DFT results

Experimentally, Pt2Si (I4/mmm) has a volume of 15.49 Å³/atom (diffraction). At the vdW-DF-cx level, tetragonal Pt2Si shows a V/N of 15.6 A^3/atom.